Computed values

crystal; symmetry; system; method; remark; result; experiment
orthorhombic CuSi2O5; No. 36; transition: Curie; PBE force theorem; -; Curie-Weiss temperature by the force theorem -61 K; -
tetragonal LaRh2As2; No. 129; -; r2SCAN; -; "density 8.81 g/cm³; energy above competing phases -13 meV/atom; cohesive energy 5.18 eV/atom; states at Fermi level 0.52 per eV per atom"; -
Cr2ZrO8; P-3m1; -; r²SCAN+U; -; calculated band gap 2.4 eV; -
monoclinic MnFeO3(OH); No. 6; -; r²SCAN+rVV10; -; "density 4.89 g/cm³; energy above competing phases 39 meV/atom; cohesive energy 4.86 eV/atom"; -
Li3Cr3V4O10; C2/m; -; r²SCAN+U; -; "largest atomic moment 2.42 μB; magnetisation 0.19 T; lead of parallel spins over the best other order -210 meV per magnetic atom"; -
tetragonal CrAl2; No. 139; -; r2SCAN; -; bulk modulus 123 GPa; -
Ca2NH; Fd-3m; -; G0W0@r²SCAN; -; "least direct gap by G0W0 from r2SCAN 2.91 eV; excess of the least direct gap over the band gap by G0W0 from r2SCAN 0.03 eV"; -
orthorhombic RbVMoF6; No. 47; -; r²SCAN+U+rVV10; -; "density 4.04 g/cm³; energy above competing phases 51 meV/atom"; -
rock-salt AgCl; Fm-3m; -; PBE; -; net magnetic moment 0.0 μB/atom; -
orthorhombic HfRu7B; No. 51; -; r2SCAN; -; volume 14 Å³/atom; -
rhombohedral La2Cu8Zn9; No. 166; -; r2SCAN; -; formation energy -0.2 eV/atom; -
Cs2CaSnBr6; Fm-3m; -; G0W0@r²SCAN, before the exciton; -; calculated band gap by G0W0, before the exciton 5.14 eV; -
cubic Rb2HgPdF6; No. 225; -; r2SCAN; -; "density 5.68 g/cm³; energy above competing phases 18 meV/atom; cohesive energy 3.27 eV/atom"; -
tetragonal LaAl2Ge2; No. 139; -; r2SCAN; -; formation energy -0.5 eV/atom; -
triclinic AgTiF6; No. 2; -; HSE06; -; calculated least direct gap 2.98 eV; -
orthorhombic ZrFe3CoP2; No. 38; -; r2SCAN; -; "largest atomic moment 2.58 μB; magnetisation 1.09 T; size of the spin polarisation at Fermi level 28 %; lead of parallel spins over the best other order 37 meV per magnetic atom"; -
monoclinic Na3(BF4)I2; No. 4; -; PBE; -; formation energy -2.3 eV/atom; -
HoNiSi; Pnma; -; r2SCAN; 4f moments left out; net magnetic moment 0.0 μB/atom; -
BaV(BO3)2; R-3; -; r2SCAN; -; volume 12 Å³/atom; -
monoclinic MnPd2F6; No. 14; -; r²SCAN+U; -; calculated band gap 1.6 eV; -
stillwellite-type strontium borophosphate; -; -; G0W0@r²SCAN, before the exciton; -; calculated band gap by G0W0, before the exciton 8.97 eV; -
elpasolite K2LiAlF6; Fm-3m; -; PBE; -; formation energy -3.2 eV/atom; -
hexagonal cesium hexafluoroniobate (CsNbF6); No. 186; -; PBE; -; volume 38 Å³/atom; CsNbF6 (R-3): volume 18.22 Å³/atom (diffraction)
orthorhombic PrSiB3; No. 47; spin polarization neglected; PBE; -; "density 5.04 g/cm³; states at Fermi level 0.26 per eV per atom"; -